DFT results

[PBEsol] Sn6Se5 (C2/m, monoclinic): density of states within about 0.4 eV of the Fermi level = 0.359 states/eV per atom
[rVV10] C10H12Cl2AgN4O2 (P-1, triclinic) (remark: doubtful: a missing or small moment may come from starting with too little spin, or none): density of states within about 0.4 eV of the Fermi level = 0.089 states/eV per atom
[PET-OMAD-S (machine-learned potential)] Ti4Si3Ge (P2/m, monoclinic): shear modulus (Hill average) = 46.67 GPa, Young's modulus (Hill average) = 124.8 GPa, Poisson's ratio (Hill average) = 0.337, longitudinal speed of sound in a polycrystal = 6.158 km/s, transverse speed of sound in a polycrystal = 3.055 km/s, elastic Debye temperature = 419.0 K
[TASK] C10H3Br2Cl2IN2 (P1, triclinic), pressurized to 2 GPa: theoretical smallest direct gap = 3.531 eV
[PBEsol] PdCo3 (P63/mmc, hexagonal), 120° spin configuration: mean distance to the nearest neighbour = 2.461 Å
[rVV10] C8H8OSe2 (P-1): bulk modulus = 14 GPa
[HSE06] Al7PSb6 (I-4m2), +1.5% uniaxial strain along [100], other dimensions held: mean distance to the nearest neighbour = 2.625 Å, shortest distance from P to its first shell of neighbours = 2.480 Å, longest distance from P to its first shell of neighbours = 2.498 Å
[HSE06] BiNbO4 (bismuth niobate) (P-1, triclinic), biaxially strained by +1% in the (010) plane: theoretical band gap = 3.93 eV; vs measured: BiNbO4 (P-1): optical gap = 3.36 eV (at an unstated temperature, by diffuse reflectance, on a polycrystal)
[r2SCAN] Ba2YZrO6 (C2/m), +1.5% biaxial strain in the (010) plane: lattice constant a = 10.68 Å, lattice constant b = 5.999 Å, lattice constant c = 6.201 Å, density = 5.649 g/cm³, mean distance to the nearest neighbour = 2.256 Å, shortest distance from Zr to its first shell of neighbours = 2.100 Å
[r2SCAN] Hf2TiSiO8 (P2/m, monoclinic): mean distance from the Ti site to its 6 nearest neighbours = 1.972 Å
[PBEsol+DMFT] AgRu (Pm-3m): largest lasting moment of a d shell in the paramagnet = 0.474 μB, largest instantaneous moment of a d shell = 1.674 μB, mass enhancement of the quasiparticles = 1.455
[r2SCAN] Sb4N6O (Pnnm, orthorhombic): energy of formation = 0.63 eV/atom
[r2SCAN] Y2AsSb (P63/mmc): density of states within about 0.4 eV of the Fermi level = 0.158 states/eV per atom
[BLYP] Ni6SiSb (P4/mmm, tetragonal): density of states within about 0.2 eV of the Fermi level = 0.647 states/eV per atom
[MS1] Ta4AlW5 (P4/mmm, tetragonal), ε_biax = +2.4% in the (100) plane, all other strains zero: theoretical band gap = 0.00 eV
[SevenNet-l3i5 (machine-learned potential)] VZnCd2Sn3 (C2/m) (remark: not the ground state; doubtful: it relaxed to a cell whose proportions differ from the given one's by over 8%; without LO-TO splitting): top optical phonon = 171 cm-1
[r²SCAN+D3(BJ)] CuSiO3 (Pmma), -1.6% biaxial strain in the (001) plane (remark: not the ground state): net moment = 0.20 μB/atom
[r2SCAN] CoPdNi2Si4 (Pm, monoclinic), biaxially strained by -1.5% in the (001) plane: density of states within about 0.2 eV of the Fermi level = 0.247 states/eV per atom, energy relative to the unstrained cell = 5.794 meV/atom, mean in-plane stress, positive in tension = -4.927 GPa
[r²SCAN+rVV10] C10H8I2N2Pt (C2/c, monoclinic): volume = 12.6 Å³/atom; vs measured: volume = 13.24 Å³/atom (295 K, diffraction)
[EAM (force field)] Ta2Co (I4/mcm), +2% biaxial strain in the (110) plane: energy relative to the unstrained cell = 9.484 meV/atom, mean in-plane stress, positive in tension = 4.733 GPa
[PBEsol] Co3Rh2PtNi2 (Cm): net moment = 0.99 μB/atom
[rMGGAC] InTe (Fm-3m), +2% uniaxial strain along [110] (remark: doubtful: the run may have ended in a false, metastable or unconverged electronic or spin state): density of states within about 0.2 eV of the Fermi level = 0.477 states/eV per atom, mean Fermi velocity = 8.802 10⁵ m/s
[SevenNet-l3i5 (machine-learned potential)] ZrNb5Ir2 (P-4m2, tetragonal): lowest optical phonon at the zone centre (negative if imaginary) = 58.36 cm⁻¹
[MACE-MPA-0 (machine-learned potential)] FeCo5Zn2 (I4/mmm): volume = 11.8 Å³/atom
[HSE06] Hf8Co4SnSb3 (Cm): theoretical band gap = 0.00 eV
[AK13] Al4B3P3As4 (R3m, rhombohedral): mean electron mass = 0.23 m_e
[mBJ] CsZnAs3O6 (R3, rhombohedral): mean electron mass = 0.96 m_e
[HSE06] PbTeWO6 (P3, trigonal): mean electron mass = 1.02 m_e
[r2SCAN] Al3Ga4N4As3 (Imm2, orthorhombic), using the Al3Ga4N4P3 cell parameters: density of states within about 0.4 eV of the Fermi level = 0.083 states/eV per atom
[r2SCAN] Re2MoTe6 (P-6m2, hexagonal): density of states within about 0.2 eV of the Fermi level = 0.592 states/eV per atom
[MACE-MPA-0 (machine-learned potential)] Co4Pd4Ni (I4/mmm, tetragonal) (remark: without LO-TO splitting): top optical phonon = 228 cm-1
[SCAN+rVV10] ZrTe2 (R-3m): theoretical band gap = 0.00 eV